rev-vdW-DF2 run on SnReSe4 (P2/m) finished: ΔE_f = -0.2 eV atom⁻¹
PBE run on corundum-type In2S3, biaxially strained by +0.8% in the (0001) plane finished: strain along the (0001) plane normal = -0.704 %
PET-OMAD-S (machine-learned potential) run on LiNbSe3 (R-3c) finished: ΔE_f = -0.7 eV atom⁻¹
PBEsol run on BaMnO3 (P63mc) finished: volume = 13 A^3/atom [measured: BaMnO3 (P63/mmc): volume 13.54 Å³/atom (diffraction)]
PBEsol run on PbTaCSn (P3m1) finished: near-Fermi-level density of states (DOS, window half-width ≈ 0.2 eV) = 0.651 states/eV per atom, mean magnitude of the group velocity on the Fermi surface = 4.202 10⁵ m/s
HSE06@PBE run on In2GaSe3 (C2/m), -4.5% biaxial strain in the (001) plane finished: theoretical E_gap = 1.7 eV
PBE+D3(BJ) run on Ga2Al4As3Sb3 (Cm), +1.5% biaxial strain in the (100) plane finished: hole effective mass m_h* harmonically averaged over directions = 0.139 m0
PBEsol run on Hf2GeSiO8 (C2/m) finished: theoretical E_gap = 1.6 eV
SevenNet-l3i5 (machine-learned potential) run on MgSn2TeO6 (Fm-3m) finished: volume = 13 A^3/atom
r²SCAN+rVV10 run on B2 MgAg (Pm-3m), under 8 GPa pressure finished: near-Fermi-level density of states (DOS, window half-width ≈ 0.2 eV) = 0.246 states/eV per atom, mean magnitude of the group velocity on the Fermi surface = 14.04 10⁵ m/s
LDA run on O3-type NaCrO2, -2% [1-100] uniaxial strain (remark: not the ground state) finished: theoretical E_gap = 1.0 eV
r2SCAN run on TaN (I41md), biaxially strained by +2% in the (001) plane finished: hole effective mass m_h* harmonically averaged over directions = 0.202 m0, E_strain = 22.32 meV atom⁻¹, mean in-plane stress (negative in compression) = 15.97 GPa
LDA run on TlBr, sheet, +3.2% biaxial strain in its plane finished: valence band maximum below the vacuum level = 5.7 eV
SevenNet-l3i5 (machine-learned potential) run on TiPtSi2 (Pmn21), -1.5% biaxial strain in the (001) plane finished: volume = 15 A^3/atom
r2SCAN run on beta-Y2Si2O7 (C2/m), shear strain of +3.38% between the [010] and [100] directions (remark: doubtful: the differences between the cells may be largely numerical noise or rounding) finished: hole effective mass m_h* harmonically averaged over directions = 2.696 m0
Stillinger-Weber (force field) run on WTe2, free-standing 2D crystal, ε_yy = +1.6%, other strain components zero, y in-plane and ⊥ shortest lattice vector finished: E_strain = 2.510 meV atom⁻¹, uniaxial stress (tension positive) = 1.351 N/m
PBE run on ordered Sn0.5Ge0.5Te (C2/m), biaxially strained by -0.75% in the (100) plane finished: volume = 30 A^3/atom
PBE run on CdS (P63mc), shear strain of +2.4% between the [11-20] and [1-100] directions finished: theoretical minimum direct energy gap = 1.012 eV [measured: unstrained CdS (sphalerite, F-43m): band gap 2.4 eV]
PBE+D3(BJ) run on ordered WS1.75Te0.25 (Cm) finished: volume = 18 A^3/atom
MACE-MPA-0 (machine-learned potential) run on NbZr2SnO8 (Amm2) finished: ΔE_f = -2.8 eV atom⁻¹
PBE run on Fe5Cu3 (I4/mmm) finished: magnetic moment per atom = 1.6 μB per atom
GW (G₀W₀@PBE) run on ordered Sn0.25Si0.75C (P3m1), +3% biaxial strain in (0001), no Poisson relaxation finished: theoretical E_gap = 1.9 eV
PBE run on Nb3VO8 (P2/m), biaxially strained by -1.5% in the (001) plane finished: unit-cell parameter a = 4.758 Å, lattice parameter b = 2.940 Å, unit cell dimension c = 9.844 Å, mass per unit volume = 5.519 g/cc, mean nearest-neighbor separation = 1.988 Å, shortest bond length from V to its first coordination sphere = 2.003 Å
SCAN run on Cd3ZnN (Pm-3m) finished: volume = 19 A^3/atom
PBEsol run on PbGe4Si7 (Cm) finished: compression modulus = 76 GPa
revTPSS run on ZrMoSi4 (P2), -0.8% [001] uniaxial strain finished: near-Fermi-level density of states (DOS, window half-width ≈ 0.4 eV) = 0.313 states/eV per atom
PBEsol run on Ti4V3MoN4 (Pmm2), biaxially strained by -1.5% in the (010) plane finished: largest N–ligand distance in the first coordination shell = 2.111 Å, strain along the (010) plane normal = 0.752 %
PBEsol run on NiCu2Ag (P4/mmm), fixed NiCu2Zn cell finished: near-Fermi-level density of states (DOS, window half-width ≈ 0.2 eV) = 0.512 states/eV per atom, largest atomic spin magnetic moment = 0.000 Bohr magnetons
PBE run on ordered Hf0.25Ti0.75O2 (Immm) finished: energy relative to the Cmmm ordering = 1.759 meV atom⁻¹
PBE0 run on Ca3PCl3 (Pm-3m) finished: theoretical E_gap = 3.4 eV
MACE-MPA-0+D3(BJ) (machine-learned potential) run on GaAlAsSb (P3m1) finished: volume = 26 A^3/atom
optB88-vdW run on AlB2-type NbB2 (P6/mmm) finished: near-Fermi-level density of states (DOS, window half-width ≈ 0.2 eV) = 0.361 states/eV per atom, mean magnitude of the group velocity on the Fermi surface = 8.002 10⁵ m/s